Computed values

HISS+SOC run on MgCd3S2Te2 (Fmm2) finished: calculated band gap = 1.81 eV
GGA-PBEsol run on tetragonal ScZrNi₂ (P4/mmm) finished: elastic Debye temperature = 340.0 K
r2SCAN meta-GGA run on tetragonal Au₄GeBi₂S (I4/mmm) finished: density of states within about 0.2 eV of the Fermi level = 0.374 states/eV per atom
r2SCAN meta-GGA run on Au2PdZn (P4/mmm) finished: density = 14.86 g/cm³, mean distance to the nearest neighbour = 2.722 Å, lattice constant a = 3.010 Å, mean distance from the Pd site to its 12 nearest neighbours = 2.881 Å
rigid-ion Morse (force field) run on α-quartz SiO2 (P3221), +6.75% shear strain between [1-100] and [0001] finished: energy relative to the unstrained cell = 9.453 meV/atom, shear stress = 3.613 GPa
PET-OMAD-S+D3(BJ) (machine-learned potential) run on CsKS (P4/nmm) finished: lowest optical phonon at the zone centre (negative if imaginary) = 49.01 cm⁻¹
SCAN run on V4LiCuC2 (P-6m2) finished: calculated band gap = 0.00 eV
GGA-PBEsol run on hexagonal V₂ZnN (P6₃/mmc) finished: elastic constant C33 = 299.7 GPa, elastic constant C44 = 112.4 GPa, Poisson's ratio (Hill average) = 0.238, longitudinal speed of sound in a polycrystal = 7.164 km/s, transverse speed of sound in a polycrystal = 4.202 km/s, elastic Debye temperature = 617.3 K
HSE06 hybrid DFT run on Ir5Pt (P4/mmm) finished: volume = 14.2 Å³/atom
HSE06+D3(BJ) run on rhombohedral BiAlO₃ (R3̄), on the lattice of BiGaO3 (remark: without LO-TO splitting) finished: highest zone-center phonon = 726 cm-1
PET-OMat-S+D3(BJ) (machine-learned potential) run on trigonal LiI (P3̄m1), +1% uniaxial strain along [1-100] (remark: without LO-TO splitting) finished: highest zone-center phonon = 308 cm-1 [lab value: LiI (Fm-3m): highest zone-centre phonon 144 cm⁻¹ (film, far-infrared transmission)]
GGA-PBEsol run on monoclinic Ba₂Ca₂SiGeSe₈ (Pm) finished: electron effective mass = 0.60 m_e
HSE06 hybrid DFT run on monoclinic CuCdAlSe₃ (Cm) finished: calculated smallest direct gap = 1.389 eV
r2SCAN meta-GGA run on tetragonal CuZn₂Ga (P4/mmm) finished: resistivity times mean free path, ρλ (along c) = 12.80 10⁻¹⁶ Ω m²
HSE06 hybrid DFT run on Cu2HgSiSe2S2 (Fmm2) finished: electron effective mass = 0.17 m_e
TM run on orthorhombic Mn₃Mo (Immm), -0.8% biaxial strain in the (001) plane finished: magnetic moment = 0.87 μB/atom
GGA-PBEsol run on chalcopyrite LiInSe₂ (I4̄2d) (remark: without LO-TO splitting) finished: highest zone-center phonon = 351 cm-1
rev-vdW-DF2 run on α-N (Pa-3), at 3 GPa (remark: doubtful: the result may have an error that comes from the set-up or the analysis) finished: lowest optical phonon at the zone centre (negative if imaginary) = -65.86 cm⁻¹
r2SCAN meta-GGA run on Na2Rh (Fm-3m), at 3 GPa finished: lattice constant a = 6.418 Å, density = 3.741 g/cm³, mean distance to the nearest neighbour = 2.779 Å, shortest distance from Na to its first shell of neighbours = 2.779 Å, longest distance from Na to its first shell of neighbours = 2.779 Å, change in volume = -19.76 %
HSE06 hybrid DFT run on tetragonal YLuV₂O₈ (I4̄), on the lattice of LuInV2O8 finished: calculated smallest direct gap = 4.465 eV
GGA-PBEsol run on orthorhombic BeHf (Cmcm) finished: volume = 15.1 Å³/atom
HSE06+D3(BJ) run on rhombohedral VTi₂Se₆ (R3̄) finished: density of states within about 0.2 eV of the Fermi level = 0.217 states/eV per atom, spin polarisation near the Fermi level = 48.44 %, largest spin moment on one atom = 1.625 μB
DD-r2SCANH run on AlPOTeSe2 (P1) finished: calculated band gap = 2.70 eV
r2SCAN meta-GGA run on tetragonal GaAl₅Sb₆ (P4̄m2) finished: volume = 29.4 Å³/atom
GFN1-xTB (tight binding) run on rhombohedral PbSi₆C₂Ge₅ (R3m) finished: volume = 20.4 Å³/atom
GGA-PBEsol run on trigonal PbCdSnSe₃ (P3m1) finished: lowest optical phonon at the zone centre (negative if imaginary) = 54.44 cm⁻¹
HISS+SOC run on monoclinic Mg₂La₂Ag₂SiGe₃ (C2) finished: calculated band gap = 0.00 eV
GGA-PBEsol run on hexagonal AlCo₆P₄ (P6̄m2) finished: lowest optical phonon at the zone centre (negative if imaginary) = 142.7 cm⁻¹, resistivity from phonons at 300 K (in the basal plane) = 90.58 μΩ cm, resistivity from phonons at 300 K (along c) = 47.44 μΩ cm, electron-phonon coupling constant λ = 0.406, electrons' mean free path at 300 K = 2.871 nm
GGA-PBEsol run on trigonal Lu₂SSeH₂ (P3̄m1) finished: bulk modulus = 99 GPa
Stillinger-Weber (force field) run on monoclinic Cd₂HgZnSe₄ (Cm), -1.6% biaxial strain in the (001) plane finished: energy relative to the unstrained cell = 4.184 meV/atom, mean in-plane stress, positive in tension = -1.594 GPa
MACE-MPA-0 (machine-learned potential) run on triclinic Zn₃CdSb₄P₄ (P1) finished: transverse speed of sound in a polycrystal = 1.730 km/s, elastic Debye temperature = 197.0 K
MACE-MPA-0+D3(BJ) (machine-learned potential) run on trigonal ZnH₂CdO₂Cl₂ (P3m1) (remark: without LO-TO splitting) finished: highest zone-center phonon = 3587 cm-1